First-principles data

compound & space group & system & method & computed band gap [eV] & experimental value \\
\hline
monoclinic FrRbAg2Se2 & C2/m & - & r2SCAN+D4+SOC & 0.49 & - \\
monoclinic CaFeOS & P2_1 & -2.4% biaxial strain parallel to (100) & r²SCAN & 1.12 & unstrained CaFeOS (polar hexagonal layered, CaZnOS type, P63mc): band gap 1.43 eV (powder, diffuse reflectance UV-visible spectroscopy) \\
trigonal Ga3Al2BAs6 & P3m1 & under biaxial strain of +1.6% in the (0001) plane, other dimensions fixed & CAM-B3LYP & 3.17 & - \\
tetragonal Pd3Sn & I4/mmm & cell parameters taken from Ni3Sn & HSE & 0.00 & - \\
rhombohedral RbScS2 & R-3m & - & r²SCAN & 2.09 & - \\
WHf3Se8 & P-6m2 & on the lattice of WHf3S8 & HSE & 0.00 & - \\
tetragonal Ti2MoAl & P4_2/mmc & - & PBEsol+DMFT & 0.00 & - \\
TiMoAl4 & Amm2 & - & r2SCAN+SOC & 0.00 & - \\
tetragonal LaRu2GeP & I4mm & +2% biaxial strain parallel to (001) & r2SCAN+D3(BJ)-ATM & 0.00 & - \\
monoclinic Zn2SnTeSe3 & Cm & - & HSE & 1.00 & - \\
tetradymite (Bi2Te2S) & - & [1-100], [0001] shear strain component = +3.38% & M06-HF & 5.20 & unstrained Bi2Te2S (R-3m): band gap 0.22 eV (polycrystal, from the Seebeck coefficient against temperature) \\
c-titanium(IV) sulfide & - & -2.25% biaxial strain parallel to (110) & r²SCAN & 0.00 & unstrained TiS2 (C6 (CdI2 type), P-3m1): optical gap 0.7 eV (298 K, near-stoichiometric, slightly Ti-rich) \\
trigonal NbMoGe2 & P3m1 & - & HSE & 0.00 & - \\
rhombohedral Pb3MgSe2Te2 & R3m & -1% biaxial strain parallel to (10-10) & DSH+SOC & 0.38 & - \\
orthorhombic V2MoAl & Ama2 & - & HSE & 0.00 & - \\
In4PAs3 & P-4m2 & - & rSCAN & 0.25 & - \\